First-principles data

Formula; Symmetry; Case; expt.; Method; Remark; Result
NbP; Fm-3m; -; -; LAK; -; D(E) averaged from about 0.2 eV below to about 0.2 eV above E_F 0.652 states/eV per atom
In8P3As5; Pm, No. 6; Pm-type order, 46% pairs of dissimilar atoms; -; HSE06; doubtful: it includes the strain energy of another functional's geometry; energy difference ΔE with respect to the Amm2 arrangement having 42% dissimilar-atom pairs -0.503 meV atom⁻¹
RbPbBr3; Pm-3m; at 2 GPa; -; LDA; -; lowest q = 0 optical phonon frequency ν_opt (minus sign if imaginary) -34.11 cm⁻¹
BaSrCd4As4; P-3m1; at 0.5 GPa; -; r²SCAN; -; mean atomic volume 26.6 Å³/atom
AlInSb2; F-43m, No. 216; -; -; PBE; doubtful: it includes the strain energy of another functional's geometry; energy relative to the ordered P-4m2 structure 6.836 meV atom⁻¹
Zr6FeTe2; P-62m, No. 189; -; a = 7.752, c = 3.626 Å (single crystal, single-crystal diffraction); LDA; -; "density ρ 7.901 g/cm³; average nearest-neighbor distance ⟨d_NN⟩ 2.760 Å; a-axis length 7.680 Å; c-axis lattice parameter 3.531 Å; Fe-site bond length averaged over the 6 nearest neighbours 2.547 Å"
In5PAs2Sb2; R3m, No. 160; +2% (0001) biaxial strain; -; MACE-MPA-0 (machine-learned potential); -; "elastic strain energy 7.070 meV atom⁻¹; average in-plane stress (tensile positive) 1.766 GPa"
2H-silicon carbide; P63mc, No. 186; -; volume = 10.34 Å³/atom (diffraction); PET-OMat-S (machine-learned potential); -; mean atomic volume 10.5 Å³/atom
TiWCN; R3m; -; -; PBEsol; -; "D(E) averaged from about 0.2 eV below to about 0.2 eV above E_F 0.341 states/eV per atom; average Fermi velocity 6.193 10⁵ m/s"
YScAlInN4; Cm, No. 8; -; -; PET-MAD-S 1.6 (machine-learned potential); -; mean atomic volume 12.0 Å³/atom
Ti3Ag; Pm-3m, No. 221; -; -; PBE; doubtful; net magnetization 0.23 Bohr magnetons per atom
WPtPd2Si4; Pm, No. 6; -; -; PET-OMat-S (machine-learned potential); -; ΔE_f -0.41 eV/atom
ZrTi2N3; P-3m1, No. 164; -; -; PBE; -; D(E) averaged from about 0.2 eV below to about 0.2 eV above E_F 0.362 states/eV per atom
nickel monosilicide; Pmmn, No. 59; -4.5% axial strain in the [001] direction; unstrained NiSi (Pnma): volume = 12.10 Å³/atom (diffraction); MS2; -; mean atomic volume 11.0 Å³/atom
Dy3Pd2Ni; P21/m, No. 11; -; -; PBE; -; "a-axis length 5.531 Å; length of lattice vector b 4.468 Å; c-axis lattice parameter 10.55 Å; angle between the a and c axes of the conventional cell 97.10 °"
HgSnSeTe; R3m; -; -; PBE; -; ΔE_f -0.23 eV/atom
AuCu3-type ScIn3; Pm-3m, No. 221; -; volume = 22.18 Å³/atom (diffraction); r²SCAN; -; mean atomic volume 22.7 Å³/atom
B2 RuTi; Pm-3m; -; -; PBEsol; without LO-TO splitting; highest-frequency Γ mode without LO–TO splitting 232 cm⁻¹
LaZn2SnAs; P4/nmm, No. 129; -; -; WC; -; D(E) averaged from about 0.2 eV below to about 0.2 eV above E_F 0.349 states/eV per atom
copper scandium oxide; P-6m2, No. 187; -; -; PBEsol; -; "a-axis length 3.624 Å; c-axis lattice parameter 4.234 Å; density ρ 4.844 g/cm³; average nearest-neighbor distance ⟨d_NN⟩ 2.092 Å; distance from scandium to the closest atom in its first coordination shell 2.092 Å; distance from Sc to its farthest first-shell neighbor 2.117 Å"
La2YScO6; Amm2, No. 38; under 15 GPa pressure; -; LDA; doubtful; reciprocal of the direction-averaged inverse hole effective mass 1.176 m_0
Sn2S3Se; Imm2, No. 44; -0.75% (001) biaxial strain; -; PBE+D3(BJ); -; mean atomic volume 24.1 Å³/atom
AuNiIn; P63/mmc; -; -; SevenNet-0 (machine-learned potential); without LO-TO splitting; highest-frequency Γ mode without LO–TO splitting 148 cm⁻¹
gallium(II) sulfide; R-3m, No. 166; -; GaS (3-layer polytype, R-3m): band gap = 2.55 eV (film, room-temperature photoluminescence); HSE06@PBE; -; calculated minimum direct band gap 2.352 eV